crystal & symmetry & case & method & remark & result & experiment \\
\hline
Ag2KPS4 & #121 & - & GGA-PBEsol & - & a-axis lattice constant 6.508 Å; c lattice constant 8.291 Å; volumetric mass density 3.915 g/cm3; average distance from each atom to its closest neighbor 2.315 Å & a = 6.647, c = 8.169 Å (diffraction) \\
Cu2Au & #139 & uniaxial strain ε = +1% along [110] & LDA & - & near-Fermi-level density of states (DOS, window half-width ≈ 0.2 eV) 0.296 states/eV per atom; avg. Fermi velocity vF 10.37 10⁵ m/s & - \\
ordered SnS0.125Se0.875 & #6 & in the Ge8SSe7 lattice & LDA & - & computed energy band gap 0.00 eV & - \\
fcc nickel & - & - & vdW-DF-cx & - & cell volume per atom 10.5 Å^3/atom & volume 10.94 Å³/atom (diffraction) \\
RbF (rubidium fluoride) & #225 & uniaxial strain ε = +1% along [110] & LDA & - & softest optical mode frequency at q = 0 (negative if unstable) 170.4 cm^-1; average ε∞ 2.227; polarization-averaged long-wavelength refractive index 1.492 & unstrained RbF (Fm-3m): electronic permittivity 1.9 (table mostly at 300 K), refractive index 1.396 (at 589 nm, 298 K) \\
AlIn6As7 & #8 & uniaxial strain ε = -0.8% along [100] & r²SCAN & - & cell volume per atom 27.5 Å^3/atom & - \\
SnMgSi2O7 & #5 & shear strain of +1.12% between the [001] and [010] directions & LAK & - & computed energy band gap 4.13 eV & - \\
tetragonal strontium tungsten oxide & - & uniaxial strain ε = +2.4% along [001] & GGA-PBEsol & - & computed energy band gap 4.37 eV & - \\
NiFe & R-3m & -2% uniaxial strain along [11-20] & GGA-PBEsol & - & c lattice constant 12.24 Å; volumetric mass density 8.927 g/cm3; average distance from each atom to its closest neighbor 2.420 Å; smallest first-neighbour distance of iron 2.420 Å; longest Fe–neighbour distance in the first coordination sphere 2.486 Å; average Poisson strain 0.607 % & unstrained NiFe (tetrataenite, P4/mmm): density 8.28 g/cm³ \\
ZrHf2GeO8 & #3 & - & r²SCAN & doubtful & directionally averaged hole effective mass (harmonic mean) 4.040 m_0 & - \\
Sn3Gd & #123 & - & GGA-PBEsol & - & magnetic moment 0.00 μ_B/atom & - \\
ordered Mg0.375Zn0.625O & #156 & ordered, space group P3m1, 38% unlike pairs & GGA-PBE & doubtful: it includes the strain energy of another functional's geometry & ΔEf -1.89 eV per atom & - \\